Calculated properties

Compound	Space group	Case	experimental value	Theory	Remark	Result
Tb₂CuGe₄O₁₂	P1̄	-	-	DFT-HSE06	4f moments left out; the magnetic order is undecided	maximum local magnetic moment 0.78 μ_B; μ_0M_s 0.00 T; E(lowest non-FM order) − E(FM) 0.0 meV per magnetic atom
TmCoSi	Pnma	-	-	DFT-r2SCAN	-	formation energy from the elements -0.73 eV per atom
Heusler Pd2ZrAl	Fm-3m	compare: structure	-	DFT (LDA)	-	volume V calculated within the local density approximation (LDA) 15.87 Å^3/atom; E_form calculated within the LDA -0.835 eV per atom
LuCu₂Ga	P6₃/mmc	-	-	DFT-r2SCAN	-	formation energy from the elements -0.39 eV per atom
CePd2As2	I4/mmm	-	saturation moment per atom 0.4 μB (tetragonal ThCr2Si2-type, single crystal, in a saturating field, 2 K, isothermal magnetisation)	DFT-r2SCAN	the magnetic order is undecided	maximum local magnetic moment 1.01 μ_B; μ_0M_s 0.12 T; magnitude of the spin polarisation P at the Fermi energy 20 %; E(lowest non-FM order) − E(FM) 0.0 meV per magnetic atom
MnGe2Se4	P21/m	-	-	r2SCAN+rVV10	-	volume 25.0 Å^3/atom
copper(II) chromate	Cmcm	-	-	r2SCAN+U	-	mass density 4.23 g/cm³; formation energy ΔE_cp relative to the most competing phases -36 meV/atom
LaHgGa	P6̄m2	(112̄2) facet	-	DFT-r2SCAN	-	E_vac − E_F 3.16 eV